rutile NbO2 by MACE-MPA-0 (machine-learned potential) -> average volume per atom 12.2 Å3/atom [observed: NbO2 (I41/a): volume = 11.72 Å³/atom (diffraction)]
Mo2TeSSe2 (R3m), 2 + 2 superlattice by optB88-vdW -> average volume per atom 22.1 Å3/atom
Pt2BiSn (P-6m2) by PET-OMAD-S (machine-learned potential) -> average volume per atom 21.3 Å3/atom
WMoSe2S2 (P3m1), 4/4 superlattice by GFN1-xTB (tight binding) -> average volume per atom 18.2 Å3/atom
B4AsPSb2 (R3m), 2 + 2 superlattice by PET-OMAD-S (machine-learned potential) -> average volume per atom 15.1 Å3/atom
Al2AsP (P3m1), 3/3 superlattice by DFT-PBEsol -> average volume per atom 21.7 Å3/atom
CsKSn2P2 (P3m1), 1/1 superlattice by PET-OMAD-S (machine-learned potential) -> average volume per atom 30.6 Å3/atom
MgCuO2 (P-6m2) by DFT-PBEsol -> average volume per atom 10.8 Å3/atom
HfTiWMoSi4 (Pm), 2 + 2 superlattice by DFT-PBE -> average volume per atom 15.5 Å3/atom
wurtzite GaSb (P6_3mc) by WC -> average volume per atom 28.6 Å3/atom
CdSe (Fm-3m) by DFT-r2SCAN -> average volume per atom 22.9 Å3/atom [observed: CdSe (P63mc): volume = 28.05 Å³/atom (diffraction)]
Pd2PbGe (Pmn2_1) by DFT-r2SCAN -> average volume per atom 18.7 Å3/atom
Sn2ZrRuO6 (R3m) by DFT-PBE -> average volume per atom 13.8 Å3/atom
Fe2PtPd (Pmmm) by DFT-PBEsol -> average volume per atom 13.3 Å3/atom
TaGeSi (Fdd2) by DFT-PBE -> average volume per atom 15.7 Å3/atom
Mo2SSeTe2 (P3m1) by PBE+D3(BJ) -> average volume per atom 21.0 Å3/atom
SiGeO4 (P-42_1m), 2/2 superlattice by PET-OMAD-S (machine-learned potential) -> average volume per atom 8.6 Å3/atom
CoPtCu (Imm2) by DFT-PBEsol -> average volume per atom 12.4 Å3/atom
MoSeTe (P-6m2) by PBE+D3(BJ) -> average volume per atom 21.8 Å3/atom
MgZnSnSiO6 (R3), 2/2 superlattice by MACE-MPA-0 (machine-learned potential) -> average volume per atom 10.1 Å3/atom
Hf4CN3 (C2/m) by DFT-r2SCAN -> average volume per atom 11.7 Å3/atom
Cu3Te2 (P4mm) by PET-OMat-S (machine-learned potential) -> average volume per atom 19.8 Å3/atom
Al3Ga3P2As2Sb2 (Pm), 1 + 1 superlattice by DFT-PBEsol -> average volume per atom 23.8 Å3/atom
CuAu-ordered Ga2PAs by PBEsol+D3(BJ) -> average volume per atom 21.2 Å3/atom